First-principles data

Formula; Space group; Method; Remark; Result; expt.
cubic Ni₂Gd₂O₇; Fd3̄m, no. 227; HSE06; -; "calculated minimum direct band gap 1.68 eV; calculated band-gap energy (incl. SOC) 1.64 eV"; -
LuZn3Hf3F21; P4212; PBE0; -; "calculated minimum direct band gap 9.57 eV; volumetric mass density 4.65 g cm⁻³; energy relative to competing phases 7 meV atom⁻¹"; -
tetragonal WSi₂O₆; I4̄2m, no. 121; r2SCAN+U; -; "calculated minimum direct band gap 2.85 eV; calculated band-gap energy (incl. SOC) 2.87 eV"; -
trigonal WB₂S₄; P3, no. 143; HSE06; -; calculated minimum direct band gap 2.35 eV; -
NaCuIn2Te4; I-42m; r2SCAN+rVV10; -; calculated minimum direct band gap 0.40 eV; -
orthorhombic AlGaMgO₄; Imma, no. 74; HSE06; -; "calculated minimum direct band gap 5.35 eV; calculated band-gap energy (incl. SOC) 5.35 eV"; -
cubic AcNaCs₂F₆; Fm3̄m, no. 225; HSE06; -; calculated minimum direct band gap 8.40 eV; -
CuIn5Te8; I-4m2; HSE06; -; calculated minimum direct band gap 0.94 eV; CuIn5Te8 (alloy, I-42m): band gap = 0.94 eV (UV-vis absorption)
triclinic Sm₂Hg₂W₃O₁₆S; P1, no. 1; r2SCAN+rVV10; 4f levels left out; calculated minimum direct band gap 3.39 eV; -
IrSnP; Pmn21; HSE06; -; "calculated minimum direct band gap 0.73 eV; volumetric mass density 10.62 g cm⁻³; energy relative to competing phases 112 meV atom⁻¹"; -
rhombohedral ordered Hg₀.₅Zn₀.₅O; R3̄m, no. 166; HSE06; -; "calculated minimum direct band gap 2.48 eV; volumetric mass density 9.06 g cm⁻³; energy relative to competing phases 90 meV atom⁻¹"; -
rhombohedral Sc₃ZnMgBiS₈; R3m, no. 160; HSE06; -; "calculated minimum direct band gap 2.35 eV; volumetric mass density 3.69 g cm⁻³; energy relative to competing phases 30 meV atom⁻¹"; -